{"formula": "ordered Mg₀.₂₅Zn₀.₇₅O", "sg": "Pm3̄m, no. 221", "xc": "PBE", "volume per atom [Å³/atom]": 10.0}
{"formula": "SnSSe", "sg": "P3̄m1, no. 164", "case": "substitutional phosphorus on the selenium site (P(Se)), ε_biaxial = -0.8%, strain plane (0001) in the ordered-cell basis, doping level 1/8", "xc": "LDA", "remark": "doubtful: the moment doesn't fit the electron count, so bands are partly filled on this k-mesh", "M_tot per cell [Bohr magnetons]": 0.778, "highest spin magnetic moment among all atomic sites [Bohr magnetons]": 0.283}
{"formula": "ordered Cd₀.₅Hg₀.₅Te", "sg": "Pmc2₁, no. 26", "case": "(110) face, slab thickness = 4.0 Å", "xc": "r²SCAN", "average nearest-neighbor distance ⟨d_NN⟩ [Å]": 2.772, "film thickness (nucleus to nucleus) [Å]": 2.109, "smallest interatomic separation [Å]": 2.770}
{"formula": "MgScSe₂I", "sg": "I4̄m2, no. 119", "case": "(100) face, slab thickness = 4.3 Å", "xc": "PBEsol", "calculated band gap E_g [eV]": 1.70}
{"formula": "Ti₂WMoS₈", "sg": "Pmm2, no. 25", "xc": "PBE+D3(BJ)", "ρ_calc [g/cc]": 4.939, "average nearest-neighbor distance ⟨d_NN⟩ [Å]": 2.400, "unit cell dimension a [Å]": 3.196, "c [Å]": 5.630, "average distance between Ti and its 6 nearest neighbours [Å]": 2.421}
{"formula": "BaSrZrSnO₆", "sg": "F4̄3m, no. 216", "xc": "MACE-MPA-0 (machine-learned potential)", "formation enthalpy [eV/atom]": -2.87}
{"formula": "ordered CuSe₁.₅S₀.₅", "sg": "Pm, no. 6", "xc": "PBE", "calculated band gap E_g [eV]": 0.00}
{"formula": "Ba₃P₄", "sg": "Cc, no. 9", "case": "neutral hydrogen interstitial (Hᵢ), in the phosphorus-rich limit, using a cell of 28 atoms", "xc": "PBEsol", "remark": "doubtful: it includes the strain energy of another functional's geometry", "E_form [eV]": 0.46}
{"formula": "ordered HfS₁.₅Se₀.₅", "sg": "Cm, no. 8", "case": "2D form, layer count 2", "xc": "HSE06", "calculated E_g (direct) [eV]": 1.570}
{"formula": "InGaTe2", "sg": "Pm", "case": "sheet, 1 layer", "xc": "PBE+D3", "ionization potential (IP) [eV]": 5.41}
{"formula": "InN", "sg": "F-43m", "case": "(110) surface, 10.6 Å film", "xc": "revPBE+D3(BJ)", "ionization potential (IP) [eV]": 5.05}
{"formula": "Ta₂N", "sg": "P3̄m1, no. 164", "case": "(101̄0) face, slab thickness = 13.4 Å", "xc": "PBEsol", "electronic density of states near the Fermi level (within about 0.2 eV) [states/eV per atom]": 0.568}
{"formula": "Ga₄Te₂SeS", "case": "2D form", "xc": "PBEsol", "remark": "doubtful", "CBM depth below vacuum [eV]": 4.07}
{"formula": "zinc-blende AlN", "case": "(110) face, slab thickness = 7.7 Å", "xc": "PBEsol", "surface formation energy [J/m2]": 2.43}
{"formula": "epsilon-FeSi-type NiSi", "case": "(001) face, slab thickness = 8.9 Å", "xc": "LDA", "remark": "doubtful: the average over energy may be far from the value at the Fermi level itself, and can even change the other way", "electronic density of states near the Fermi level (within about 0.2 eV) [states/eV per atom]": 0.339}
{"formula": "AuCoAs₂", "sg": "P3̄m1, no. 164", "case": "(101̄0) face, slab thickness = 13.3 Å", "xc": "LDA", "electronic density of states near the Fermi level (within about 0.2 eV) [states/eV per atom]": 0.596}
{"formula": "Ni₃In₂S₂ shandite", "case": "neutral vacancy on the indium sublattice (V(In)) (8-fold site), relative to the pure elements, supercell of 28 atoms", "xc": "r²SCAN", "remark": "doubtful: it includes the strain energy of another functional's geometry", "E_form [eV]": 1.53}
{"formula": "InSb₃Se₆", "sg": "Cm, no. 8", "case": "neutral vacancy on the selenium sublattice (V(Se)) (site 5 of 6), relative to the pure elements, supercell of 30 atoms", "xc": "PBE+D3(BJ)", "E_form [eV]": 1.61}
{"formula": "Al₃Sb₂P", "sg": "I4̄m2, no. 119", "case": "(100) face, slab thickness = 10.6 Å", "xc": "r²SCAN", "remark": "doubtful: it includes the strain energy of another functional's geometry", "surface formation energy [J/m2]": 0.69}
{"formula": "InGaCuO4", "sg": "R3m", "case": "neutral O vacancy (next to 1 Ga), 28-atom cell", "xc": "r²SCAN", "M_tot per cell [Bohr magnetons]": 2.244, "highest spin magnetic moment among all atomic sites [Bohr magnetons]": 0.536}
{"formula": "La₃ScIn₂", "sg": "P3̄m1, no. 164", "case": "(101̄0) face, slab thickness = 4.8 Å", "xc": "PBE", "electronic density of states near the Fermi level (within about 0.2 eV) [states/eV per atom]": 1.542}
{"formula": "1T-HfS₂", "case": "2D form, layer count 4", "xc": "HSE06@PBE", "CBM depth below vacuum [eV]": 4.86}
{"formula": "In₂Ga₅P₅As₂", "sg": "R3m, no. 160", "case": "substitutional selenium on the arsenic site (Se(As)) (site 2 of 2), doped with 25% selenium", "xc": "PBE", "unit cell dimension a [Å]": 4.053, "c [Å]": 69.73, "average of the 4 shortest interatomic distances from the doping site [Å]": 2.576, "volume change per atom [%]": 1.583}
{"formula": "ordered Na₀.₇₅Li₁.₂₅O", "sg": "P4̄3m, no. 215", "xc": "MACE-MPA-0 (machine-learned potential)", "highest zone-center phonon frequency of the computed cell [1/cm]": 503.5}
{"formula": "ZrTiN2", "sg": "P4/mmm", "case": "Hf substituting for Zr, 25% Hf", "xc": "PBE", "electronic density of states near the Fermi level (within about 0.4 eV) [states/eV per atom]": 0.440}
{"formula": "LaRu₂Si₂", "sg": "I4/mmm, no. 139", "case": "(101) face, slab thickness = 11.7 Å", "xc": "PBE", "surface formation energy [J/m2]": 1.94}
{"formula": "ordered GaTe₀.₅Se₀.₅", "case": "neutral vacancy on the gallium sublattice (V(Ga)) (site 2 of 6) in a sheet, relative to the pure elements, supercell of 36 atoms", "xc": "PBE", "remark": "doubtful", "E_form [eV]": 1.69}
{"formula": "Mg₃Cd₃S₃TeSe₂", "sg": "P31m, no. 157", "xc": "LDA", "volume per atom [Å³/atom]": 25.8}
{"formula": "β-Ga2O3", "sg": "C2/m", "case": "(100) surface, 6.0 Å film", "xc": "r²SCAN", "CBM depth below vacuum [eV]": 4.50, "experiment": "electron affinity = 4 eV (single crystal, (100) face, photoemission spectroscopy)"}
{"formula": "W₃MoS₃Se₅", "sg": "P3m1, no. 156", "case": "neutral vacancy on the selenium sublattice (V(Se)) (site 5 of 5), 36-atom simulation cell", "xc": "PBE+D3(BJ)", "average outward breathing displacement of the defect's nearest neighbours [Å]": -0.059, "largest displacement magnitude among host-lattice atoms [Å]": 0.068}
{"formula": "TaMoS₄", "sg": "Pmmn, no. 59", "xc": "LDA", "G_VRH [GPa]": 39.88, "Young's modulus E in the Hill approximation [GPa]": 99.87, "VRH Poisson's ratio": 0.252}
{"formula": "W4TeS7", "case": "sheet", "xc": "HSE06", "remark": "doubtful: the step to a band edge, which was taken from another method's bands, may not hold here", "calculated band gap E_g [eV]": 0.39}